Computed values

Q: What does PET-MAD-S 1.6 (machine-learned potential) give for NbMoWPt$_{2}$Si$_{6}$ (P1) (P1 order with 0% unlike pairs)?
A: The V/N is 14.5 Å3/atom.

Q: What does HSE06 give for ordered Mg$_{0.5}$Cd$_{0.5}$Se (P-4m2)?
A: The V/N is 27.6 Å3/atom.

Q: What does HSE06 give for InTe$_{2}$ (P-3m1)?
A: The V/N is 30.0 Å3/atom.

Task: estimate the PBEsol result for MgBe$_{4}$SSe$_{4}$ (R3m).
Answer: average electron effective mass 0.37 mₑ

Q: What does HSE06 give for In$_{3}$Al$_{2}$BP$_{6}$ (P3m1) (at 4.5 GPa)?
A: The theoretical energy band gap is 0.63 eV.

Q: What does LDA give for cubic Pb$_{2}$ScNbO$_{6}$ (Fm-3m)?
A: The V/N is 12.8 Å3/atom.

Task: estimate the rev-vdW-DF2 result for NiAlCl$_{6}$ (C2/m) (+1.5% biaxial strain in the (100) plane).
Answer: density of states within about 0.4 eV of the Fermi energy 0.359 states/eV per atom, spin polarization around the Fermi energy 82.23 %, maximum spin magnetic moment on a single atom 0.679 μB, strain energy 2.120 meV per atom and avg. in-plane stress (+ = tension) 1.269 GPa

Q: What does PBEsol give for AgCu$_{4}$CoSn$_{2}$ (Pmm2) (+2% biaxial strain in the (010) plane)?
A: The V/N is 14.6 Å3/atom.

Task: estimate the BLYP result for HfFe$_{6}$Ge$_{6}$ (P6/mmm) (-2.4% biaxial strain in the (10-10) plane, other dimensions held).
Answer: density of states within about 0.4 eV of the Fermi energy 0.932 states/eV per atom, spin polarization around the Fermi energy -41.98 % and maximum spin magnetic moment on a single atom 1.344 μB
In experiments on unstrained HfFe6Ge6 (P6/mmm), the ordered moment is 1.9 μB (for Fe, powder neutron diffraction at low temperature).

Q: What does HSE06 give for FeCuSi (Cmcm) (remark: doubtful: it includes the strain energy of another functional's geometry)?
A: The enthalpy of formation is 0.04 eV/atom.

Q: What does SevenNet-l3i5+D3(BJ) (machine-learned potential) give for Rb$_{2}$LaYO$_{4}$ (P2/m)?
A: The G$_{Hill}$ is 41.15 GPa, the E$_{Hill}$ is 104.9 GPa, the ν$_{H}$ is 0.275, the longitudinal wave velocity of the polycrystalline aggregate is 5.032 km s⁻¹, the speed of sound (shear waves, polycrystal) is 2.803 km s⁻¹ and the Debye characteristic temperature from elastic data is 352.4 K.

Task: estimate the HSEsol result for ScSbSe$_{3}$ (Cc).
Answer: theoretical energy band gap 0.71 eV

Q: What does r2SCAN give for Ba$_{2}$SrFe$_{3}$O$_{9}$ (P-3m1)?
A: The spin polarization around the Fermi energy is 31.41 % and the maximum spin magnetic moment on a single atom is 3.404 μB.

Task: estimate the PET-OMat-S (machine-learned potential) result for Mg2Zn3S4Se (I-4m2).
Answer: V/N 22.0 Å3/atom

Task: estimate the PBEsol result for ordered Hg$_{0.2}$Mg$_{0.8}$S (I-4) (+4.5% uniaxial strain along [110]).
Answer: V/N 23.2 Å3/atom

Task: estimate the PBEsol result for AgBi$_{2}$F$_{8}$ (C2/m) (at 15 GPa).
Answer: V/N 11.4 Å3/atom

Q: What does LMBJ give for BaHfSb$_{2}$O$_{8}$ (C2/m) (+1.5% biaxial strain in the (001) plane) (remark: doubtful)?
A: The hole effective mass (harmonic mean over directions) is 7.369 mₑ.

Q: What does r2SCAN give for NbAg$_{2}$ (P6/mmm)?
A: The cell parameter a is 4.690 Å, the cell parameter along the c axis is 2.699 Å, the density ρ is 9.969 g cm⁻³, the mean nearest-neighbour distance is 2.699 Å, the shortest Ag–neighbor distance in the first coordination shell is 2.699 Å and the longest Ag bond length in the first coordination shell is 3.025 Å.

Q: What does PBEsol give for CsNiF$_{3}$ (Pm-3m) (remark: not the ground state; doubtful)?
A: The average electron effective mass is 1.61 mₑ.

Q: What does LDA give for HfSn$_{2}$TiS$_{8}$ (C2/m)?
A: The theoretical energy band gap is 0.00 eV.

Q: What does rVV10 give for C$_{4}$Cl$_{3}$CoO$_{4}$Pb (R3) (remark: doubtful)?
A: The hole effective mass (harmonic mean over directions) is 6.692 mₑ.

Task: estimate the GW (G₀W₀@PBEsol) result for LiAgAl$_{2}$Sn$_{2}$Se$_{8}$ (Imm2) (+1.5% uniaxial strain along [001], other dimensions held).
Answer: theoretical energy band gap 0.56 eV

Q: What does r2SCAN give for Rb$_{2}$KAg$_{3}$Sb$_{2}$ (R-3m) (+1% biaxial strain in the (10-10) plane) (remark: doubtful)?
A: The hole effective mass (harmonic mean over directions) is 0.733 mₑ.

Task: estimate the LDA (VWN) result for Au$_{3}$CuIn$_{2}$ (P3m1).
Answer: theoretical energy band gap 0.00 eV